When YPtP (P6̄m2, No. 187) is calculated with PBEsol + SOC, the temperature coefficient of resistance (TCR) at 300 K is 0.36 % per K, the specific electrical resistance at 77 K is 5.2 micro-ohm cm, the 8 nm wire resistivity at 300 K along the best of three axes is 37 micro-ohm cm, the electronic mean free path λ at T = 300 K weighted by contribution to the current is 6.0 nm, the τ_Drude (300 K) is 8.7 fs and the κ_e (Wiedemann–Franz, 300 K) is 24 W/mK. When SrLa₂S₂F₄ (I4/mmm, No. 139) is calculated with r2SCAN meta-GGA, the upper limit of the phonon spectrum is 394 cm-1, the highest zone-centre LO frequency is 393 cm-1, the average phonon frequency is 203 cm-1, the Debye characteristic temperature from the first moment of the phonon spectrum is 390 K, the maximum phonon gap width Δω_max is 0 cm-1 and the energy of zero-point lattice vibrations is 37.8 meV per atom. When cubic barium cerium oxide is calculated with r2SCAN meta-GGA (remark: has imaginary modes), the softest phonon mode frequency (negative if unstable) is -161 cm-1, the upper limit of the phonon spectrum is 738 cm-1 and the highest zone-centre LO frequency is 639 cm-1. We ran r2SCAN + SOC on 2H-molybdenum(IV) sulfide (remark: The undoped crystal's own electrons and holes change the coefficient by 10 μV/K or more up to 10¹⁸ per cm³ at 900 K, and the second set's often at heavier doping and lower temperature too. Those values hang on the gap, and on giving electrons and holes the same relaxation time. r2SCAN usually makes a gap too narrow. HSE06 gives these bands a gap of 1.46 eV) and found that its intrinsic electron or hole concentration at 600 K is 6.7e+15 cm⁻³ and its intrinsic electron or hole concentration at 900 K is 3.6e+17 cm⁻³. When GaAl3N4 (Pmn21) is calculated with r2SCAN meta-GGA, the temperature coefficient of the valence band edge at 300 K (fixed lattice) is 0.17 meV/K, the shift of the valence band top due to zero-point vibrations in a fixed cell is 177 meV and the phonon-induced shift of the valence band top at T = 300 K in a fixed cell is 203 meV. When Cu₂MgSiSeS₃ (Cm, No. 8) is calculated with r2SCAN meta-GGA (remark: signs depend on the cell's orientation), the 42 component of the linear electro-optic tensor r is 0.80 pm/V, the 51 component of the linear electro-optic tensor r is -0.65 pm/V, the 33 component of the linear electro-optic tensor r is -0.22 pm/V, the 13 component of the linear electro-optic tensor r is -0.19 pm/V, the 53 component of the linear electro-optic tensor r is -0.18 pm/V and the 23 component of the linear electro-optic tensor r is 0.18 pm/V. We ran r2SCAN and r2SCAN+rVV10 on Tl₂Sn₂S₅ (C2/c, No. 15) and found that its high-frequency dielectric constant ε_∞ is 7.29, its ε_0 − ε_∞ is 11.4, its real part of the refractive index is 2.70, its optical anisotropy Δn is 0.227, its R (below E_g) is 0.211 and its electronic contribution to the polarizability is 37.8 Å³ per formula unit. When CB electrons in TlSbP₂S₆ (P2₁, No. 4) is calculated with r2SCAN + SOC, the Seebeck coefficient at 900 K and a carrier concentration of 1e+18 cm⁻³ is -729 uV/K, the Seebeck coefficient at 900 K and a carrier concentration of 1e+19 cm⁻³ is -531 uV/K, the Seebeck coefficient at 900 K and a carrier concentration of 1e+20 cm⁻³ is -334 uV/K and the Seebeck coefficient at 900 K and a carrier concentration of 1e+21 cm⁻³ is -146 uV/K. When Sc₃MgCu₂ (P4/mmm, No. 123) is calculated with r2SCAN meta-GGA, the superconducting gap Δ is 0.12 meV, the superconducting gap spread is 100 %, the λ_L is 58 nm, the coherence length ξ is 530 nm, the electronic heat capacity coefficient renormalised by electron-phonon coupling is 13 mJ/(K² mol of formula units) and the Fermi-level density of states g(E_F) summed over spin is 0.60 per eV per atom. We ran HSE06 hybrid DFT on Na₅TaO₅ (C2/c, No. 15) and found that its high-frequency dielectric constant ε_∞ is 2.64, its real part of the refractive index is 1.63, its optical anisotropy Δn is 0.070, its R (below E_g) is 0.057 and its electronic contribution to the polarizability is 12.9 Å³ per formula unit. We ran PBEsol + SOC on HfVSi (P4/nmm, No. 129) and found that its phonon energy ħω below which 50% of the resistivity ρ(77 K) arises is 16 meV. When p-type conduction in Sr₂TiO₃F₂ (P4/nmm, No. 129) is calculated with HSE06 + SOC, the Seebeck coefficient at 600 K and a carrier concentration of 1e+18 cm⁻³ is 650 uV/K, the Seebeck coefficient at 600 K and a carrier concentration of 1e+19 cm⁻³ is 452 uV/K, the Seebeck coefficient at 600 K and a carrier concentration of 1e+20 cm⁻³ is 254 uV/K and the Seebeck coefficient at 600 K and a carrier concentration of 1e+21 cm⁻³ is 70 uV/K. When samarium tribromide (SmBr₃) (Cmcm, No. 63) is calculated with r2SCAN+rVV10, the pressure coefficient of the highest-frequency mode is 0.1 cm-1/GPa, the γ_i of the highest-frequency mode is 0.01, the minimum mode Grüneisen parameter γ_min (ω ≥ 50 cm-1) is 0.01 and the bulk modulus B is 22 GPa. When CB electrons in Ag₂HgSnSe₂S₂ (Fmm2, No. 42) is calculated with HSE06 + SOC, the Seebeck coefficient at 600 K and a carrier concentration of 1e+18 cm⁻³ is -293 uV/K, the Seebeck coefficient at 600 K and a carrier concentration of 1e+19 cm⁻³ is -128 uV/K and the Seebeck coefficient at 600 K and a carrier concentration of 1e+20 cm⁻³ is -44 uV/K. When Au₃ScO₆ (P1̄, No. 2) (absolute temperature 300 K) is calculated with r2SCAN meta-GGA, the median phonon group velocity (heat-carrying modes, minimum-κ direction) is 1.4 km s⁻¹ and the κ-weighted median phonon lifetime for transport along the least conductive direction is 15 ps. We ran r2SCAN meta-GGA on MnCo₂Ga₃ (P4/mmm, No. 123) and found that its upper limit of the phonon spectrum is 284 cm-1, its average phonon frequency is 183 cm-1, its Debye characteristic temperature from the first moment of the phonon spectrum is 351 K, its maximum phonon gap width Δω_max is 0 cm-1, its energy of zero-point lattice vibrations is 34.0 meV per atom and its specific heat at constant volume at 298 K is 0.366 J g⁻¹ K⁻¹. When tantalum monophosphide (TaP) (I4₁md, No. 109) is calculated with r2SCAN meta-GGA, the pressure coefficient of the highest-frequency mode is 2.3 cm-1/GPa, the γ_i of the highest-frequency mode is 1.19, the minimum mode Grüneisen parameter γ_min (ω ≥ 50 cm-1) is 1.19 and the bulk modulus B is 213 GPa. Experimentally, it has a bulk modulus of 225 GPa (synchrotron XRD in a diamond anvil cell). When ordered CuGa₀.₅Al₀.₅Te₂ (I4̄2m, No. 121) (absolute temperature 300 K) is calculated with r2SCAN+rVV10, the median free path of the heat carriers is 200 nm, the median heat-carrier speed is 2.0 km s⁻¹ and the median phonon lifetime (heat-carrying modes) is 97 ps. When Sr4SbNTe (Cmcm) is calculated with HSE06 + SOC, the intrinsic a-axis conductivity normalised by the relaxation time τ at 600 K is 0.00010 ×10¹⁸ per Ω m s, the intrinsic a-axis conductivity normalised by the relaxation time τ at 900 K is 0.0067 ×10¹⁸ per Ω m s, the σ_bb/τ at zero doping and T = 600 K is 3.8e-05 ×10¹⁸ per Ω m s, the σ_bb/τ at zero doping and T = 900 K is 0.0024 ×10¹⁸ per Ω m s, the intrinsic c-axis conductivity per unit relaxation time (σ_c/τ) at T = 600 K is 0.00011 ×10¹⁸ per Ω m s and the intrinsic c-axis conductivity per unit relaxation time (σ_c/τ) at T = 900 K is 0.0070 ×10¹⁸ per Ω m s. When fluorite-type barium difluoride is calculated with r2SCAN meta-GGA, the average linear CTE at 1000 K is 19.2 ×10⁻⁶ K⁻¹. When dialuminum triselenide (Al₂Se₃) (Cc, No. 9) (absolute temperature 300 K) is calculated with r2SCAN meta-GGA, the frequency below which phonons contribute 50% of κ_L in 100 nm grains is 52 cm-1 and the frequency below which phonons contribute 90% of κ_L in 100 nm grains is 128 cm-1. When Bi₁₂NiO₂₀ (C2, No. 5) is calculated with r2SCAN+U, the computed minimum direct energy gap is 0.11 eV and the computed E_g^SOC is 0.10 eV. We ran r2SCAN meta-GGA on Er₃CuGeS₇ (P6₃, No. 173) and found that its static dielectric constant κ is 14.9. We ran HSE06 + SOC on electrons in SrB2S4 (P21/c) and found that its Seebeck coefficient at 300 K and a carrier concentration of 1e+18 cm⁻³ is -608 uV/K, its Seebeck coefficient at 300 K and a carrier concentration of 1e+19 cm⁻³ is -410 uV/K, its Seebeck coefficient at 300 K and a carrier concentration of 1e+20 cm⁻³ is -223 uV/K and its Seebeck coefficient at 300 K and a carrier concentration of 1e+21 cm⁻³ is -77 uV/K.